DFT results

[r2SCAN meta-GGA] tetragonal LaAgOTe (space group P4/nmm): formation energy = -2.11 eV/atom
[Meep, on r2SCAN with the gap of HSE06] Pb2ZrTiO6 (space group I4mm): efficiency of a flat lens's zone at 532 nm = 57.1 %
[DFT (PBEsol)] Mo2Si (space group I4/mcm): logarithmic mean energy of the phonons that couple = 20.4 meV, London penetration depth without defects = 52 nm, coherence length without defects = 71 nm, spread of the superconducting gap over the Fermi surface = 48 %, product of λ and the phonons' mean square energy = 361 meV²
[Meep, on r2SCAN with the gap of HSE06] triclinic Mg8V5O16 (space group P1): wire-grid extinction ratio at 248 nm = 7.7 dB, wire-grid transmittance at 248 nm = 73 %
[r2SCAN meta-GGA] monoclinic SrP3 (space group C2/m): formation energy = -0.78 eV/atom
[r2SCAN+rVV10] monoclinic Ag2CdGeTe2Se2(100) surface (space group C2) (remark: may be polar): surface energy = 0.82 J/m2
[HSE06 with spin-orbit coupling where it matters, averaged at 300 K, over all directions] triclinic CuGe12Si16P3 (space group P1): mean hole mass in HSE06 = 0.37 mₑ
[r2SCAN, harmonic] Lu2(CN2)3 (space group R-3c): lowest optical phonon at Γ (negative if imaginary) by r2SCAN = 52 cm⁻¹, highest phonon at Γ without the LO shift by r2SCAN = 2273 cm⁻¹, lowest phonon among the waves that double the cell (negative if imaginary) by r2SCAN = 35 cm⁻¹, most imaginary phonon (negative, or 0 if there is none) by r2SCAN = 0 cm⁻¹, top of the phonon spectrum by r2SCAN = 2273 cm⁻¹, mean phonon frequency by r2SCAN = 581 cm⁻¹ [measured: highest zone-centre phonon 2080 cm⁻¹ (infrared)]
[r2SCAN meta-GGA] monoclinic Sc5As2 (space group C2/c): largest atomic moment = 0.23 μB, magnetisation = 0.11 T, size of the spin polarisation at Fermi level = 4 %, lead of parallel spins over the best other order = 7 meV per magnetic atom
[r2SCAN meta-GGA] orthorhombic Ta3GaSi (space group Pmc2_1): magnetic moment = 0.00 μB/atom
[r2SCAN meta-GGA] orthorhombic Ho4BS3 (space group Cmmm): shear modulus = 67 GPa, Young's modulus = 163 GPa
[HSE06, with r2SCAN's spin-orbit correction] monoclinic Ba2GeTe2Se2 (space group P2_1/m): theoretical band gap in the photodiode = 1.44 eV
[Boltzmann equation in r2SCAN, with Sc's mass set to 88.9] hexagonal ScGaO3 (space group P6_3cm), temperature: 300, mass of: Sc, mass: 88.9: share of the lattice thermal conductivity that is tunnelling between modes at 300 K by the Boltzmann equation in r2SCAN, with one element's mass changed = 6.30 %, share of the heat-carrying phonons' scattering that is by four-phonon collisions at 300 K by the Boltzmann equation in r2SCAN, with one element's mass changed = 3.6 %, free path beyond which half of the heat is carried at 300 K by the Boltzmann equation in r2SCAN, with one element's mass changed = 70.1 nm, lattice thermal conductivity along a at 300 K by the Boltzmann equation in r2SCAN, with one element's mass changed = 11.20 W/(m K), lattice thermal conductivity along b at 300 K by the Boltzmann equation in r2SCAN, with one element's mass changed = 11.20 W/(m K), lattice thermal conductivity along c at 300 K by the Boltzmann equation in r2SCAN, with one element's mass changed = 12.50 W/(m K)
[r2SCAN+rVV10] cubic LaPd3Se4 (space group Pm-3n): volume = 21.9 Å³/atom
[G0W0 from r2SCAN] tetragonal Sr4CaSi3 (space group I4/mcm): lifetime of electrons at 2 eV by G0W0 = 9.3 fs, inelastic mean free path of electrons at 2 eV by G0W0 = 1.8 nm, inelastic mean free path of electrons at 5 eV by G0W0 = 0.4 nm, lifetime of holes at 2 eV by G0W0 = 3.0 fs, inelastic mean free path of holes at 2 eV by G0W0 = 0.8 nm
[HSE06+D3] monoclinic LiGaW2O8 (space group P2/c): magnetic moment = 0.00 μB/atom
[r2SCAN meta-GGA] AgCd2GaO4 (space group I-42m): density = 6.52 g/cm³, energy above competing phases = 80 meV/atom, states at Fermi level = 0.01 per eV per atom
[r2SCAN meta-GGA] rhombohedral Pd3S2 (space group R32): formation energy = -0.28 eV/atom
[G0W0 from r2SCAN] tetragonal Sr2SbCl (space group I4_1/amd): theoretical band gap by G0W0 to which the spectrum is moved = 2.13 eV, theoretical band gap by G0W0 = 2.13 eV
[HSE06 hybrid DFT] tetragonal NdBi2O4Cl (space group P4/mmm) (remark: 4f levels left out): theoretical band gap = 2.22 eV
[Meep, on r2SCAN] monoclinic CaMg2NiGe3 (space group C2/m): contrast of the mask's dense lines = 92.9 %, mask's difference in best focus between two pitches = 12.9 nm
[HSE06 hybrid DFT] BaHfN2 (space group P4/nmm): theoretical least direct gap = 2.32 eV [measured: smallest direct gap 2.18 eV (298 K, diffuse reflectance)]
[r2SCAN meta-GGA] tetragonal HfVSi(110) surface (space group P4/nmm): surface energy = 2.55 J/m2
[r2SCAN+U] monoclinic Pr2CuFeO6 (space group P2_1/c): density = 7.04 g/cm³, energy above competing phases = 1 meV/atom